Calculated properties

PBE predicts that tetragonal MnCoNiAs (space group P4/nmm) has a magnetic moment per atom of 1.3 μ_B/atom. PBE gives D019 VCo₃ a bulk elastic modulus of 250 GPa. PBE gives rhombohedral RbAlPCl₇ (space group R3) a magnetic moment per atom of 0.0 μ_B/atom. r2SCAN predicts that trigonal Ti₂Co₃Sn (space group P3̄m1) has a mass density of 7.88 g/cc, a formation energy with respect to competing phases of -2 meV atom⁻¹, an E_coh of 4.85 eV per atom and a density of states at the Fermi energy of 0.15 per eV per atom. r2SCAN predicts that rhombohedral VSbO₃ (space group R3̄) has a max. atomic moment of 1.44 Bohr magnetons and a magnetization of 0.00 T. r2SCAN predicts that orthorhombic BaC₄ (space group Cmcm) has an atomic volume of 15 Å3/atom. r²SCAN+U+rVV10 gives layered Li2MnO3 (space group C2/m) a calculated E_gap of 3.0 eV. As measured, it has an optical gap of 2.03 eV (roughly, at an unstated temperature, from the optical absorption edge). r²SCAN, of the electrons alone predicts that tetragonal SrHgF₄ (space group I4₁/amd) has a refractive index n of 1.638 and a Δn of 0.014. PBE predicts that cubic LiCu₃TiSe₄ (space group P4̄3m) has an enthalpy of formation of -0.7 eV per atom. PBE gives KMnF4 (space group I-4) an atomic volume of 17 Å3/atom. In experiments on KMnF4 (P21/c), the volume is 14.15 Å³/atom (293 K, diffraction). r²SCAN+U predicts that tetragonal CoTaO₄ (space group I4₁md) has an enthalpy of formation of -2.3 eV per atom. r²SCAN+rVV10 predicts that monoclinic AgSn₂IrS₆ (space group C2/m) has a magnetic moment per atom of 0.0 μ_B/atom. r²SCAN+rVV10 predicts that LaYSi2Te6 (space group R3) has a magnetic moment per atom of 0.0 μ_B/atom. PBE gives spinel CoCr₂O₄ (space group Fd3̄m) a magnetic moment per atom of 0.4 μ_B/atom. Experiment gives CoCr2O4 (Fd-3m) a saturation moment per atom of 0.0257 μB (spinel). r2SCAN predicts that tetragonal TlTaF₆ (space group P4₂/mcm) has an enthalpy of formation of -3.2 eV per atom. r2SCAN predicts that tetragonal LiYCuZn (space group P4/nmm) has a magnetic moment per atom of 0.0 μ_B/atom. PBE predicts that cubic LiCoGa₂ (space group Fm3̄m) has an atomic volume of 13 Å3/atom. r2SCAN gives monoclinic Sr₂MnUO₆ (space group P2₁/c) (remark: the magnetic order is undecided) a max. atomic moment of 4.08 Bohr magnetons, a magnetization of 0.41 T and an energy of the lowest non-ferromagnetic order relative to the ferromagnetic state of 1 meV per magnetic atom. r²SCAN+rVV10 gives rhombohedral CaGa₂As₂ (space group R3̄m) a mass density of 4.83 g/cc, a formation energy with respect to competing phases of -22 meV atom⁻¹ and an E_coh of 3.65 eV per atom. Measurements on CaGa2As2 (trigonal) find a density of 4.793 g/cm³ (200 K, calculated from X-ray cell). r2SCAN gives orthorhombic LaHfCo₆B₄ (space group Pmmm) an atomic volume of 11 Å3/atom. r²SCAN+U+rVV10 gives Sr2CoO3Cl (space group P21/m) an atomic volume of 15 Å3/atom. When Sr2CoO3Cl (P4/nmm) is measured, the volume is 15.57 Å³/atom (diffraction). r2SCAN gives tetragonal Cs₂La₂Ti₃O₁₀ (space group I4/mmm) a mass density of 5.67 g/cc, a formation energy with respect to competing phases of 3 meV atom⁻¹ and an E_coh of 6.32 eV per atom. r2SCAN predicts that PdPtCu (space group R3m) has a mass density of 14.36 g/cc, an E_coh of 4.65 eV per atom and a density of states at the Fermi energy of 0.95 per eV per atom. PBEsol gives cubic MnNiGe (space group F4̄3m) a magnetic moment per atom of 1.0 μ_B/atom.